Simulation summary

With PBEsol, we obtain for MgHg<sub>2</sub>S<sub>2</sub>Se [No. 36] a hole conductivity effective mass (directional harmonic mean) of 0.259 mₑ.
With r2SCAN-L, we obtain for the Cr-Al compound CrAl<sub>3</sub> [No. 139] (remark: not the ground state) a net magnetization of 0.59 μB/atom.
Calculations on Rb<sub>3</sub>SbO<sub>4</sub> [No. 44] with HSE06 yield an atomic volume of 25.0 Å3/atom.
With GAM, we obtain for the rubidium thallium scandium sulfide RbTlSc<sub>2</sub>S<sub>4</sub> [No. 187] a c<sub>33</sub> of 92.68 GPa, a c<sub>44</sub> of 20.84 GPa, a Poisson's ratio ν<sub>H</sub> in the Hill approximation of 0.266, a polycrystalline longitudinal sound velocity of 4.384 km/s, a polycrystalline shear wave velocity of 2.476 km/s and a θ<sub>D</sub>^el of 281.3 K.
With r2SCAN, we obtain for the scandium copper oxide Sc<sub>3</sub>CuO [No. 63] (-1% uniaxial strain along [100]) a largest Sc–ligand distance in the first coordination shell of 2.268 Å and an avg. transverse strain ε<sub>T</sub> of 0.290 %.
Calculations on α-O (-1.5% biaxial strain in the (100) plane) with r2SCAN0 yield a calculated E<sub>gap</sub> of 5.64 eV.
Calculations on Al<sub>2</sub>B<sub>5</sub>N<sub>4</sub>Sb<sub>3</sub> [No. 160] with PET-MAD-S 1.6 (machine-learned potential) (remark: doubtful: it includes the strain energy of another functional's geometry) yield an E<sub>f</sub> of 0.16 eV/atom.
Calculations on Sc<sub>5</sub>AsS<sub>4</sub> [No. 71] with PBEsol (remark: without LO-TO splitting) yield an ω<sub>max</sub>(Γ) of 325 cm⁻¹.
Calculations on Ca<sub>2</sub>Sn<sub>4</sub>Se<sub>3</sub>S<sub>3</sub> [No. 10] with r2SCAN yield an E<sub>f</sub> of -1.02 eV/atom.
With r2SCAN, we obtain for the plutonium sulfide PuS [No. 221] (remark: doubtful; without LO-TO splitting) an ω<sub>max</sub>(Γ) of 165 cm⁻¹.
Calculations on the nickel tin antimonide Ni<sub>4</sub>SnSb [No. 99] with LDA yield an atomic volume of 13.7 Å3/atom.
Calculations on M'-type LuTaO<sub>4</sub> with HSE06+BSE (remark: doubtful) yield a binding energy of the first direct exciton of 1.273 eV, an energy of the first bright exciton of 5.249 eV, an absorption edge at α = 10 μm⁻¹ of 5.170 eV, a spectral reflectance at 589 nm of 13.00 % and a refractive index at a wavelength of 589 nm of 2.127.
With r2SCAN, we obtain for CaRuO4 [I41/amd] (-3% biaxial strain in the (001) plane) an atomic volume of 14.2 Å3/atom.
Experiment gives CO2 (Pa-3) a volume of 14.82 Å³/atom (150 K, diffraction). Calculations on CO2 [P42/mnm] (started as P41212) with r2SCAN+rVV10 (remark: doubtful) yield an atomic volume of 13.5 Å3/atom.
Measurements on H2TeNF5 (P21) find a = 5.163, b = 9.083, c = 5.262 Å (single crystal, 160 K, single-crystal X-ray diffraction, on the paper's own axes). With rev-vdW-DF2, we obtain for H2TeNF5 [P21] (at 1.5 GPa) a lattice parameter a of 5.011 Å, a b-axis length of 8.651 Å, a cell length c of 5.026 Å, a density of 3.909 g/cc, an average nearest-neighbour interatomic distance of 1.603 Å and a minimum distance from N to its nearest neighbors of 1.031 Å.
Calculations on CTe2 [Cmce] with r2SCAN+D4 yield a calculated E<sub>gap</sub> of 0.68 eV.
Calculations on the silver aluminum sulfide AgAlS<sub>2</sub> [No. 84] with PET-MAD-S 1.6 (machine-learned potential) yield an E<sub>f</sub> of -0.83 eV/atom.
With PBEsol, we obtain for the Zr-Mo compound Zr<sub>5</sub>Mo<sub>2</sub> [No. 139] an electronic DOS in a window of about ±0.2 eV centered on the Fermi energy of 1.136 states/eV per atom, a Hill shear modulus of 47.31 GPa, a Young's modulus E in the Hill approximation of 125.7 GPa, a c<sub>11</sub> of 230.2 GPa, a c<sub>12</sub> of 72.86 GPa and a c<sub>13</sub> of 92.95 GPa.
Calculations on BiSbTe<sub>2</sub>O<sub>7</sub> [No. 5] with HSE06 yield a calculated E<sub>gap</sub> of 3.69 eV.
Calculations on Hf3TiTa4Si4 [Amm2] with BEEF-vdW yield an electronic DOS in a window of about ±0.4 eV centered on the Fermi energy of 0.514 states/eV per atom.
With r2SCAN+D3(BJ), we obtain for SnNBr [No. 166] an atomic volume of 18.8 Å3/atom.
With LDA, we obtain for the Hf-V-Co compound Hf<sub>2</sub>V<sub>3</sub>Co [No. 166] (at 10 GPa) an electronic DOS in a window of about ±0.2 eV centered on the Fermi energy of 0.846 states/eV per atom.
With PBEsol, we obtain for the barium strontium oxide BaSr<sub>3</sub>O<sub>3</sub> [No. 44] (remark: doubtful: the gap is so narrow that the bands may be inverted) a m<sub>e</sub>* of 0.25 mₑ.
With r2SCAN+D3(BJ), we obtain for Cd4STe3 [P-43m] a hole conductivity effective mass (directional harmonic mean) of 0.227 mₑ.